Al2Ga3P3Se3 (Pm) | DFT-PBEsol | hole mass (harmonic mean over directions): 0.597 m_e | shear modulus (Hill average): 32.14 GPa | Young's modulus (Hill average): 81.08 GPa | highest zone-centre vibration of the computed cell: 439.2 cm⁻¹ | energy of mixing from Ga5P3Se3 and Al5P3Se3 in the Pmm2 structure: -2.793 meV/atom | Poisson's ratio (Hill average): 0.261
alpha-silver aluminum oxide, [0001]–[11-20] shear strain: +1.5% | r²SCANh | computed band gap: 2.63 eV; vs lab value: unstrained AgAlO2 (3-layer polytype, R-3m): band gap 3.2 eV (powder, diffuse reflectance)
BaPt2Sn2 (I4/mmm, no. 139) | DFT-PBEsol | computed band gap: 0.00 eV
Ti3Pd (Pm-3n, no. 223) | vdW-DF-cx | volume: 15.7 Å³/atom
Cu2CdSnS2Te2 (Fmm2), at 1 GPa | DFT-PBEsol | volume: 24.4 Å³/atom
Zr3NiO (Cmcm, no. 63) | DFT-PBEsol | lowest optical phonon at the zone centre (negative if imaginary): 88.72 cm⁻¹
C (Fd-3m), +1.2% biaxial strain in the (110) plane | SCC-DFTB (tight binding) | computed band gap: 6.49 eV; vs lab value: unstrained C (diamond, Fd-3m): band gap 5.5 eV (bulk)
Mg5ZnS2Te4 (Cm, no. 8) | DFT-HSE06 | volume: 28.9 Å³/atom